DFT results

Au2InMgSn (space group P-6m2) by MACE-MPA-0 (machine-learned potential) (remark: without LO-TO splitting) → ω_max(Γ) 192 cm^-1
AlGdN3Sc (space group Imm2) by PET-OMat-S+D3(BJ) (machine-learned potential) (remark: without LO-TO splitting) → ω_max(Γ) 624 cm^-1
CeH6La (space group R-3m) by MACE-MPA-0 (machine-learned potential) (remark: without LO-TO splitting) → ω_max(Γ) 1059 cm^-1
Ge2Si (space group C2/m), +1% biaxial strain in the (001) plane by PET-MAD-S 1.6 (machine-learned potential) (remark: without LO-TO splitting) → ω_max(Γ) 447 cm^-1
Te2Zr, two-dimensional structure, +1% uniaxial strain along a shortest lattice vector, other dimensions held by CHGNet 0.3.0 (machine-learned potential) (remark: without LO-TO splitting) → ω_max(Γ) 122 cm^-1
ordered In0.75Ga0.25P (space group Cmmm) by r²SCAN (remark: without LO-TO splitting) → ω_max(Γ) 290 cm^-1
AlCo5RuTa (space group Pmm2) by MACE-MPA-0 (machine-learned potential) (remark: without LO-TO splitting) → ω_max(Γ) 312 cm^-1
wurtzite AlAs (space group P6_3mc), +1.5% uniaxial strain along [1-100], other dimensions held by GFN1-xTB (tight binding) (remark: without LO-TO splitting) → ω_max(Γ) 337 cm^-1; vs measured: unstrained AlAs (zinc blende, F-43m): highest zone-centre phonon 363 cm⁻¹ (Raman)
rutile-type F2V, +0.5% biaxial strain in the (001) plane by GGA-PBE (remark: without LO-TO splitting) → ω_max(Γ) 449 cm^-1
LaLuO3 (space group P21/m) by GGA-PBE (remark: without LO-TO splitting) → ω_max(Γ) 540 cm^-1
K2NaNb3S9 (space group P3m1) by MACE-MPA-0+D3(BJ) (machine-learned potential) (remark: without LO-TO splitting) → ω_max(Γ) 468 cm^-1
MoSi6W2 (space group C222), -1.5% uniaxial strain along [001], other dimensions held by GGA-PBEsol (remark: without LO-TO splitting) → ω_max(Γ) 443 cm^-1
Ag2Y (space group P6/mmm), on the lattice of YGa2 by GGA-PBEsol (remark: without LO-TO splitting) → ω_max(Γ) 307 cm^-1
cubic BaO3Zr, started as Amm2 by GGA-PBEsol (remark: without LO-TO splitting) → ω_max(Γ) 502 cm^-1; vs measured: highest zone-centre phonon 520 cm⁻¹ (cubic perovskite, ceramic, IR spectroscopy)
CoNi2RuSi8 (space group P4mm) by PET-OMat-S (machine-learned potential) (remark: without LO-TO splitting) → ω_max(Γ) 373 cm^-1
B2 CoSi, at 1.5 GPa by r²SCAN (remark: without LO-TO splitting) → ω_max(Γ) 300 cm^-1; vs measured: CoSi (B20 cubic, P213) at ambient pressure: highest zone-centre phonon 423.4 cm⁻¹ (single crystal, 40 K, inelastic neutron scattering)
Cd3HgS6Zn2 (space group Cm) by Stillinger-Weber (force field) (remark: without LO-TO splitting) → ω_max(Γ) 434 cm^-1
BrPTi (space group P-6m2), -1.5% biaxial strain in the (0001) plane by rVV10 (remark: without LO-TO splitting) → ω_max(Γ) 434 cm^-1
O5Sn2Zn3 (space group R3m) by MACE-MPA-0 (machine-learned potential) (remark: without LO-TO splitting) → ω_max(Γ) 533 cm^-1
InN4Sc2Y (space group P4mm) by GGA-PBEsol (remark: without LO-TO splitting) → ω_max(Γ) 606 cm^-1
fluorite O2Zr, at 2 GPa by SevenNet-0 (machine-learned potential) (remark: without LO-TO splitting) → ω_max(Γ) 558 cm^-1; vs measured: O2Zr (monoclinic, P21/c) at ambient pressure: highest zone-centre phonon 753 cm⁻¹ (powder, Raman spectroscopy)
3C-GaP, +1.2% biaxial strain in the (001) plane by GGA-PBE (remark: without LO-TO splitting) → ω_max(Γ) 338 cm^-1; vs measured: unstrained GaP (zincblende, F-43m): highest zone-centre phonon 365 cm⁻¹ (quoted experimental phonon frequency)
HfO6TiZr (space group Imm2) by MACE-MPA-0 (machine-learned potential) (remark: without LO-TO splitting) → ω_max(Γ) 644 cm^-1
B2C2InNa (space group P-3m1) by PET-OMat-S (machine-learned potential) (remark: without LO-TO splitting) → ω_max(Γ) 887 cm^-1
IrO4Rh (space group Cmmm) by PET-OMAD-S (machine-learned potential) (remark: without LO-TO splitting) → ω_max(Γ) 742 cm^-1
AuLiMgSn (space group F-43m), on the lattice of LiMgPdSn by GGA-PBE (remark: without LO-TO splitting) → ω_max(Γ) 346 cm^-1
B2Co3Pd (space group Fmm2) by PET-OMat-S (machine-learned potential) (remark: without LO-TO splitting) → ω_max(Γ) 493 cm^-1
ordered Sn0.25Si0.75 (space group R3m), +1.5% uniaxial strain along [11-20] by GGA-PBEsol (remark: without LO-TO splitting) → ω_max(Γ) 463 cm^-1
AsIn3P2 (space group I-4m2) by GFN1-xTB (tight binding) (remark: without LO-TO splitting) → ω_max(Γ) 339 cm^-1
BaCdOS (space group R3m) by SevenNet-l3i5+D3(BJ) (machine-learned potential) (remark: without LO-TO splitting) → ω_max(Γ) 312 cm^-1
CK2O7SiSn (space group P2_1/m) by SevenNet-0 (machine-learned potential) (remark: without LO-TO splitting) → ω_max(Γ) 1658 cm^-1
InGaP2 (space group P3m1), +4.5% shear strain between [11-20] and [1-100] by GGA-PBEsol (remark: without LO-TO splitting) → ω_max(Γ) 352 cm^-1; vs measured: unstrained InGaP2 (alloy, F-43m): highest zone-centre phonon 372 cm⁻¹ (infrared transmission)